Computed values

HSEsol gives EuCa6 (space group R-3) a net magnetic moment of 1.19 μB/atom.
PET-OMat-S (machine-learned potential) predicts that LuFeGa5 intermetallic (space group P4/mmm) has a formation energy of -0.37 eV/atom.
AK13 predicts that CdSnSeTe (space group P63mc) has a mean electron effective mass of 0.21 m_e.
DFT-PBEsol gives lead tantalum niobium oxide (Pb2TaNbO7) (space group Amm2) a hole mass (harmonic mean over directions) of 2.641 m_e.
TM gives HfTiVTa2C5 (space group Pm) (+0.8% biaxial strain in the (001) plane) a density of states within about 0.4 eV of the Fermi level of 0.326 states/eV per atom.
Measurements on AsSb (R-3m) find a volume of 25.35 Å³/atom (diffraction). r²SCAN+D3(BJ) predicts that AsSb (space group P21/m) has a volume of 29.5 Å³/atom.
PBEsol+DMFT gives FeMgIn3 intermetallic (space group Pm-3m) (remark: not the ground state) a largest lasting moment of a d shell in the paramagnet of 0.834 μB, a largest instantaneous moment of a d shell of 1.883 μB and a mass enhancement of the quasiparticles of 1.597.
MS-B86bl gives TaPt7 (space group Fm-3m) a density of states within about 0.2 eV of the Fermi level of 0.925 states/eV per atom.
DFT-r2SCAN gives VRh (space group P4/mmm) an elastic Debye temperature of 451.1 K.
DFT-r2SCAN predicts that TiNbRh6In4 intermetallic (space group Cmmm) has a density of states within about 0.4 eV of the Fermi level of 0.634 states/eV per atom and an energy relative to the I4/mmm order of -0.302 meV/atom.
rVV10 gives indium tin chromium chloride (InSnCrCl6) (space group P3) (strained +1.5% in shear between [1-100] and [11-20]) a largest spin moment on one atom of 2.705 μB, an energy relative to the unstrained cell of 0.217 meV/atom and a shear stress of 0.183 GPa.
DFT (LDA) predicts that Se2S (space group P1) (remark: doubtful) has a hole mass (harmonic mean over directions) of 2.007 m_e.
DFT-r2SCAN gives Gd3SbO3 (space group C2/m) (external pressure of 10 GPa) (remark: not the ground state) a largest spin moment on one atom of 6.904 μB.
Experimentally, unstrained ZnTe (F-43m) has a band gap of 2.3 eV (bulk). DD-PBE0 gives zinc telluride (ZnTe) (strained +1.12% in shear between [110] and [001]) a computed band gap of 1.79 eV.
evGW@r²SCAN predicts that C4H4O2 (space group P21) (+2% isotropic strain within the (001) plane) has a computed band gap of 8.02 eV.
OFR2 gives iron iridium cobalt germanide (Fe4IrCoGe2) (space group P-4m2) a density of states within about 0.2 eV of the Fermi level of 0.375 states/eV per atom, a spin polarisation near the Fermi level of 30.63 % and a largest spin moment on one atom of 2.757 μB.
DFT-r2SCAN predicts that BeCd3S2Te2 (space group Pm) (-0.75% isotropic strain within the (001) plane) has a volume of 26.7 Å³/atom.
SevenNet-0 (machine-learned potential) gives Y12TlSn3 (space group P4/mmm) an elastic constant C44 of 13.79 GPa and a Poisson's ratio (Hill average) of 0.420.
DFT-r2SCAN gives Au2Ag6Bi (space group Immm) a volume of 18.8 Å³/atom.
DFT-r2SCAN gives ZrTaV4 (space group Cm) a density of states within about 0.4 eV of the Fermi level of 1.501 states/eV per atom and an energy relative to the Pmma order of 3.558 meV/atom.
MACE-MPA-0 (machine-learned potential) gives hcp Cu (space group P63/mmc) (+3% biaxial strain in the (0001) plane) a lowest optical phonon at the zone centre (negative if imaginary) of 113.5 cm⁻¹.
DFT-HSE06 predicts that In2GaAlS4 (space group I-4) has a formation energy of -0.68 eV/atom.
DFT-HSE06 gives rhodium gold germanide (Rh2AuGe) (space group Fm-3m) (same cell size and shape as Rh2CuGe) an elastic constant C44 of 30.43 GPa, a Poisson's ratio (Hill average) of 0.452, a longitudinal speed of sound in a polycrystal of 5.367 km/s, a transverse speed of sound in a polycrystal of 1.588 km/s and an elastic Debye temperature of 229.3 K.
DFT-r2SCAN gives CoPtAgAl3 intermetallic (space group I4/mmm) (same cell size and shape as CoNiAgAl3) a computed band gap of 0.00 eV.
DFT-r2SCAN gives barium strontium lithium antimonide (BaSrLi2Sb2) (space group P-3m1) a formation energy of -1.15 eV/atom.
LDA+U predicts that eriochalcite (H4CuO2Cl2) (external pressure of 2.5 GPa) has a hole mass (harmonic mean over directions) of 1.011 m_e and a largest spin moment on one atom of 0.626 μB.
optPBE-vdW gives magnesium cadmium zinc oxide (Mg2CdZnO4) (space group P3m1) (-1.2% isotropic strain within the (0001) plane) a volume of 13.2 Å³/atom.
Experimentally, unstrained Ga2Se2Te (I41md) has a volume of 28.26 Å³/atom (diffraction). MACE-MPA-0 (machine-learned potential) gives Ga2Se2Te (space group I41md) (-0.75% isotropic strain within the (001) plane) a volume of 29.7 Å³/atom.
When Sr3Fe3Si2NbO14 (P321) is measured, the ordered moment is 3.87 μB (for Fe, 1.8 K, neutron powder diffraction). PBEsol+U predicts that Sr3Fe3Si2NbO14 (space group P321) (spins up-up-down) (remark: doubtful: differences from other cells or methods may come from unequal k-meshes, smearings or other settings) has a largest spin moment on one atom of 3.727 μB.
SCAN gives niobium carbide (NbC) (space group P-6m2) (-0.8% [0001] uniaxial strain) a density of states within about 0.2 eV of the Fermi level of 0.794 states/eV per atom and a mean Fermi velocity of 3.676 10⁵ m/s.
TASK predicts that C4H21NO6 (space group P21/m) (external pressure of 0.5 GPa) has a mean electron effective mass of 0.89 m_e.
HSE06+D3 predicts that ordered PtS1.6Se0.4 (space group P-3m1) (external pressure of 0.5 GPa) has a volume of 18.7 Å³/atom.